Computed values

At the r2SCAN level, CsBeBr3 in R3m shows a volume per atom of 35 Å³ per atom.
According to r2SCAN, magnesium titanium boride (MgTiB4) in Immm, orthorhombic has a volume per atom of 9 Å³ per atom.
At the r2SCAN+rVV10 level, chalcopyrite BeCN2 in I-42d, tetragonal shows a volume per atom of 6 Å³ per atom.
According to r2SCAN+rVV10, copper aluminum iodide (CuAlI4) in P-43m, cubic has a volume per atom of 35 Å³ per atom.
At the r2SCAN level, the Ba-Rh-Pb compound Ba3Rh4Pb4 in I-43m, cubic shows a volume per atom of 27 Å³ per atom.
According to r2SCAN, rock-salt ScSb in Fm-3m has a volume per atom of 25 Å³ per atom. In the lab, ScSb (Fm-3m) shows a volume of 24.87 Å³/atom (diffraction).
According to r2SCAN, Sc2BC2 in I4/mmm, tetragonal has a volume per atom of 12 Å³ per atom.
At the HSE06+D3 level, In3AsSe3 in R3m, rhombohedral shows a volume per atom of 27 Å³ per atom.
At the r2SCAN level, the Ti-Fe-Os compound Ti2FeOs in Fm-3m, cubic shows a volume per atom of 14 Å³ per atom.
According to r2SCAN+rVV10, RbAsSe2 in P-1, triclinic has a volume per atom of 32 Å³ per atom. As measured, RbAsSe2 (C2/c) has a volume of 32.94 Å³/atom (diffraction).
At the r2SCAN level, palladium triphosphide in Im-3, cubic shows a volume per atom of 17 Å³ per atom.
At the PBEsol level, the Sr-Mg-Cd compound SrMg2Cd2 in I4/mmm, tetragonal shows a volume per atom of 27 Å³ per atom.
According to r2SCAN+rVV10, BeLiBN2 in Pmma, orthorhombic has a volume per atom of 8 Å³ per atom.
According to r2SCAN+rVV10, calcium cyanamide in R-3m, rhombohedral has a volume per atom of 14 Å³ per atom. As measured, it has a volume of 14.54 Å³/atom (diffraction).
According to r2SCAN+rVV10, vanadium dioxyfluoride in Cc, monoclinic has a volume per atom of 12 Å³ per atom.
At the r2SCAN+rVV10 level, arsenic(III) sulfide in C2, monoclinic shows a volume per atom of 24 Å³ per atom. Experimentally, As2S3 (P21/c) has a volume of 23.38 Å³/atom (diffraction).